Calculated properties

* tetragonal SiO2 [I4_1/amd, #141]: PET-OMAD-S+D3(BJ) (machine-learned potential) atomic volume 8.5 Å³/atom; vs experiment: SiO2 (P3221): volume 13.03 Å³/atom (diffraction)
* BiSbSeTe2 [R3m]: PET-MAD-S 1.6+D3(BJ) (machine-learned potential) modulus of rigidity (Hill average) 18.91 GPa, VRH Young's modulus 47.29 GPa, elastic tensor component C11 68.13 GPa, elastic tensor component C12 20.12 GPa, elastic tensor component C13 19.21 GPa, elastic tensor component C33 39.91 GPa